Within WC, TiSiO4 in F-43m is found to have an electron effective mass m* of 3.63 m_e. CdTe2Zn in P3m1 was studied in GGA-PBEsol, where its elastic stiffness constant C33 equals 87.30 GPa and its elastic stiffness constant C44 equals 14.05 GPa. Within GGA-PBE, CdIn2O6Si in P4/mmm is found to have a ΔHf of -0.95 eV atom⁻¹. Mo5Ta in Cmmm was studied in MACE-MPA-0 (machine-learned potential), where its cell volume per atom equals 16.1 Å³/atom. Within LDA, TlInClBr in P4mm is found to have a cell volume per atom of 26.9 Å³/atom. Within GGA-PBEsol, LiGaSe2 in I-42d is found to have an ε(0) of 8.7. Nb3W in P4/mmm was studied in LAK, where its density of states N(E) averaged over approximately EF ± 0.2 eV equals 1.165 states/eV per atom and its avg. Fermi velocity vF equals 5.326 10⁵ m/s. Within MACE-MPA-0 (machine-learned potential), InN2Sc in R-3m (biaxial ε∥ = -2%, (10-10) plane) (remark: without LO-TO splitting) is found to have a highest phonon wavenumber at q = 0 (without LO–TO splitting) of 518 cm-1. AsGa2N in R3m was studied in LDA, where its density of states N(E) averaged over approximately EF ± 0.2 eV equals 0.171 states/eV per atom and its avg. Fermi velocity vF equals 4.840 10⁵ m/s. Within r²SCAN, Al2Y3 in P42/mnm (uniaxially strained by +2.4% along [001]) is found to have a cell volume per atom of 26.3 Å³/atom. C2SiSn in P-4m2 (using the GeSiC2 cell parameters) was studied in GGA-PBE, where its lowest optical-branch frequency at the BZ center (negative for an imaginary mode) equals 232.9 cm-1, its mean high-frequency relative permittivity equals 7.842, its zero-frequency electronic refractive index (directional average) equals 2.800 and its optical anisotropy Δn (ne − no) equals 0.037. Within GGA-PBEsol, SrCaRu2O6 in I-42m is found to have a net magnetization of 0.32 μB per atom. Within LDA, TaNbP2 in Imm2 is found to have a ΔHf of -1.08 eV atom⁻¹. Within LDA, BrNTa4 in P4mm is found to have a calculated bandgap of 0.00 eV. Within GGA-PBEsol, GeO8Si3 in R-3 (biaxial ε∥ = +3%, (0001) plane) is found to have a perpendicular strain ε⊥ along the (0001) normal of -2.515 %. Al3C6Ti4 in P63/mmc was studied in GGA-PBEsol, where its ρ equals 4.221 g/cm^3, its mean nearest-neighbour distance equals 2.055 Å, its lattice parameter a equals 3.181 Å, its c lattice constant equals 30.93 Å and its average nearest-neighbor distance at the 6-coordinate Ti site equals 2.217 Å. As2HgO6 in P-31m (biaxial ε∥ = +1.5%, (0001) plane) was studied in PET-OMat-S (machine-learned potential), where its cell volume per atom equals 12.3 Å³/atom. Experiment gives unstrained As2HgO6 (P-31m) a volume of 11.28 Å³/atom (293 K, diffraction). NTa in P63mc was studied in GGA-PBEsol, where its ρ equals 12.64 g/cm^3, its mean nearest-neighbour distance equals 1.968 Å, its lattice parameter a equals 3.124 Å, its c lattice constant equals 6.060 Å and its d_min(Ta–any atom) equals 1.968 Å. Experimentally, NTa (hexagonal, P-62m) has a density of 14.36 g/cm³ (theoretical density). FeNbO2Se2 in P2/m (magnetic ordering: ferromagnetic) was studied in HSE, where its net magnetization equals 0.82 μB per atom. Within PBE+U, As4Eu3GaNa3 in P63mc is found to have a maximum atom-resolved spin moment of 6.750 μB. MoReS8W2 in P-6m2 (under +1.5% shear between [1-100] and [0001]) was studied in GFN1-xTB (tight binding) (remark: doubtful: it relaxed to a cell whose proportions differ from the given one's by over 8%), where its calculated bandgap equals 0.00 eV. Pb6Se7Zn in R-3m was studied in PET-OMAD-S (machine-learned potential), where its cell volume per atom equals 26.8 Å³/atom. Within GGA-PBE, Al2BaO6Sn in R32 is found to have a calculated bandgap of 0.31 eV. Within r2SCAN+D3(BJ), OZn in P42/mnm (remark: doubtful: it includes the strain energy of another functional's geometry) is found to have a ΔE relative to the WZ phase of 37.61 meV atom⁻¹. Pt5Y in P6/mmm was studied in LDA, where its ΔHf equals -0.67 eV atom⁻¹. In in R-3m was studied in r²SCAN, where its ρ equals 7.078 g/cm^3, its mean nearest-neighbour distance equals 3.170 Å, its lattice parameter a equals 3.607 Å, its c lattice constant equals 7.171 Å and its average nearest-neighbor distance at the 6-coordinate In site equals 3.170 Å. Experiment gives In (face-centred tetragonal, I4/mmm) a density of 7.3 g/cm³ (293.2 K). Ga2SSe in P-6m2 was studied in PBE+D3(BJ) (remark: doubtful), where its ρ equals 4.552 g/cm^3 and its c lattice constant equals 15.57 Å. hexagonal YAlO3 in P63/mmc (-2.4% uniaxial strain along [1-100]) was studied in r²SCAN, where its hole effective mass (harmonic mean over directions) equals 1.241 m_e, its E_strain equals 4.009 meV atom⁻¹ and its axial stress under uniaxial loading (tensile positive) equals -4.370 GPa. Within GGA-PBEsol, LiPdIn2 in Fm-3m is found to have an elastic stiffness constant C44 of 58.47 GPa, an isotropic Poisson ratio (VRH) of 0.328, a polycrystalline longitudinal sound velocity of 3.894 km/s, a polycrystalline transverse sound velocity of 1.969 km/s and an elastic Debye temperature θD of 254.2 K. GeSi in Pmma (biaxial ε∥ = -1%, (010) plane) was studied in rSCAN, where its E_strain equals 2.712 meV atom⁻¹ and its mean in-plane stress σ∥ (positive = tensile) equals -2.032 GPa. Within PET-OMat-S (machine-learned potential), CrN2Ti in P4/mmm is found to have a cell volume per atom of 9.2 Å³/atom. Within LDA, bcc Fe in Im-3m (uniaxially strained by +0.75% along [110]) (remark: doubtful) is found to have an E_strain of 0.458 meV atom⁻¹.